Computed values

## trigonal indium aluminum gallium nitride InAl$_{4}$GaN$_{6}$ [#156], biaxial ε$_{∥}$ = +3%, (10$\bar{1}$0) plane
DFT (PBE) results
mean electron mass: 0.31 m_e

## monoclinic zirconium hafnium nitride Zr$_{4}$Hf$_{3}$N$_{7}$ [#12]
vdW-DF results
density of states within about 0.4 eV of the Fermi level: 0.296 states/eV per atom

## γ-TiH [#131], biaxial ε$_{∥}$ = -2.4%, (001) plane
DFT (PBEsol) results
lowest optical phonon at the zone centre (negative if imaginary): 194.0 cm⁻¹

## Pd2AlSi2 [P-3m1]
PW91 results
density of states within about 0.2 eV of the Fermi level: 0.417 states/eV per atom

## InGaO3 [R-3]
DFT (PBE) results
mean electron mass: 0.17 m_e

## rhombohedral InBP$_{2}$ [#160], biaxial ε$_{∥}$ = -3.6%, (0001) plane
r2SCAN meta-GGA results
density of states within about 0.2 eV of the Fermi level: 0.174 states/eV per atom
mean Fermi velocity: 4.227 10⁵ m/s

## trigonal Hf$_{2}$Zr$_{4}$CB$_{5}$ [#156], under uniaxial strain of -3% in the [0001] direction
DFT (PBEsol) results
density of states within about 0.4 eV of the Fermi level: 0.503 states/eV per atom
energy relative to the unstrained cell: 7.364 meV/atom
uniaxial stress, positive in tension: -5.371 GPa

## cubic intermetallic MgNb$_{3}$ [#223]
DFT-LDA results
calculated band gap: 0.00 eV

## ZrPdSi2 [Pmn21]
WC results
density of states within about 0.2 eV of the Fermi level: 0.268 states/eV per atom

## hexagonal cadmium oxide CdO [#186]
DFT (PBE) results
bulk modulus: 92 GPa
experiment: CdO (Fm-3m): bulk modulus 147 GPa (powder, high-pressure X-ray diffraction)

## cubic BaTiO$_{3}$, biaxial ε$_{∥}$ = +1.2%, (001) plane
DFT (PBEsol) results
energy relative to the unstrained cell: 3.541 meV/atom
mean in-plane stress, positive in tension: 3.969 GPa

## TaNbO5 [Pm]
DFT (PBEsol) results
remark: doubtful
mean electron mass: 0.54 m_e

## trigonal tungsten aluminum nitride W$_{2}$AlN$_{3}$ [#156]
PET-OMAD-S (machine-learned potential) results
energy of formation: -0.59 eV/atom

## In$_{2}$TeSe, two-dimensional crystal
PBE+D3(BJ) results
remark: without LO-TO splitting
top optical phonon: 216 cm-1

## AlB2-type TaB$_{2}$, [11$\bar{2}$0], [1$\bar{1}$00] shear strain component = +2.25%
PET-MAD-S 1.6 (machine-learned potential) results
energy relative to the unstrained cell: 2.906 meV/atom
shear stress: 4.499 GPa

## trigonal intermetallic CoPdPt [#156]
DFT (PBE) results
net moment: 0.87 μB/atom